Computed values

| Crystal | Space group | Case | Theory | Remark | Result | experimental value |
|---|---|---|---|---|---|---|
| CsFeAs$_3$O$_9$ | #188 | - | r2SCAN | - | total magnetic moment per atom 0.29 μ_B/atom | - |
| CdSn3O4 | - | sheet | LAK | doubtful | EA 4.00 eV | - |
| ordered W$_{0.5}$Mo$_{0.5}$Si$_2$ | #12 | - | PBEsol | - | atomic volume 13.4 Å³ per atom | - |
| tetracobalt nitride (Co$_4$N) | #221 | +1.12% shear strain between [001] and [110] | PBE | - | total magnetic moment per atom 1.27 μ_B/atom | - |
| ordered Zr$_{0.5}$Ti$_{0.5}$O$_2$ | #65 | +3% shear strain between [100] and [010] | PBE | - | strain energy 1.325 meV atom⁻¹; shear stress component 1.201 GPa | - |
| ordered In$_{0.75}$Ga$_{0.25}$Te$_{0.25}$Se$_{0.75}$ | #156 | +2.4% biaxial strain in the (0001) plane | PBE+D3(BJ) | - | unit-cell edge length a 4.146 Å; lattice constant c 16.26 Å; crystal density 5.340 g/cm³; average distance from each atom to its closest neighbor 2.674 Å; minimum first-shell coordination distance d$_{min}$ of Te 2.701 Å; longest Te–X distance (X = first-shell neighbor) 2.701 Å | - |
| ordered Zn$_{0.5}$Hg$_{0.5}$La$_2$Se$_4$ | #82 | - | PET-OMat-S (machine-learned potential) | - | atomic volume 32.4 Å³ per atom | - |
| MgCd7S6Se2 | P3m1 | - | PBEsol | - | electron effective mass m* 0.11 m0 | - |
| ordered AlP$_{0.5}$As$_{0.5}$ | #160 | -3% biaxial strain in the (0001) plane, other dimensions held | SevenNet-l3i5 (machine-learned potential) | - | strain energy 25.44 meV atom⁻¹; average in-plane normal stress (+ tensile, − compressive) -6.633 GPa | - |
| NiAs-type MgTe | P63/mmc | -2% biaxial strain in the (10-10) plane | SevenNet-l3i5+D3(BJ) (machine-learned potential) | - | strain energy 5.168 meV atom⁻¹; average in-plane normal stress (+ tensile, − compressive) -1.649 GPa | - |
| ZrNb$_6$N$_7$ | #166 | - | PBEsol | - | near-Fermi-level density of states (DOS, window half-width ≈ 0.4 eV) 0.448 states/eV per atom | - |
| ZrTiN2 | P4/mmm | - | LDA | - | bulk modulus 292 GPa | - |
| KLaHf$_2$Se$_6$ | #123 | - | r2SCAN | - | calculated minimum direct energy gap 0.919 eV | - |
| Ca2Zn5O7 | R3m | - | MACE-MPA-0 (machine-learned potential) | - | atomic volume 14.0 Å³ per atom | - |
| ZrNbNi$_2$ | #6 | -2.4% uniaxial strain along [010] | r2SCAN | - | atomic volume 15.4 Å³ per atom | - |
| BaPbHf$_2$O$_6$ | #25 | +1.6% uniaxial strain along [001] | PBEsol | - | strain energy 2.387 meV atom⁻¹; stress along the uniaxial loading direction (positive for tension) 3.394 GPa | - |
| indium monosulfide (InS) | #12 | +3% biaxial strain in the (010) plane | LDA | - | atomic volume 23.1 Å³ per atom | unstrained InS (Pnnm): volume = 23.29 Å³/atom (diffraction) |
| ordered Mg$_{0.5}$Zn$_{0.5}$O | #160 | +2.4% biaxial strain in the (0001) plane | PBEsol | - | low-frequency dielectric constant 8.2 | - |
| KScNb$_2$O$_6$ | #123 | - | PBEsol | - | E$_{form}$ -2.47 eV/atom | - |
| HfTi3Si2Ge2 | Pm | +1% uniaxial strain along [100] | PBEsol | - | longest Ti–X distance (X = first-shell neighbor) 2.934 Å; average lateral strain -0.240 % | - |
| CdPbSSe | #160 | - | PET-OMat-S (machine-learned potential) | - | E$_{form}$ -0.49 eV/atom | - |
| ordered In$_{0.625}$Al$_{0.375}$N | #156 | +1.6% biaxial strain in the (0001) plane | PBE | - | atomic volume 14.2 Å³ per atom | - |
| Ca$_2$MgH$_4$P$_2$O$_{10}$ | #2 | +2% biaxial strain in the (001) plane | PBEsol | - | strain energy 3.729 meV atom⁻¹; average in-plane normal stress (+ tensile, − compressive) 3.327 GPa | - |
| TaNb$_5$N$_6$ | #189 | +1.6% biaxial strain in the (0001) plane | revPBE | - | near-Fermi-level density of states (DOS, window half-width ≈ 0.4 eV) 0.228 states/eV per atom; strain energy 11.58 meV atom⁻¹; average in-plane normal stress (+ tensile, − compressive) 10.22 GPa | - |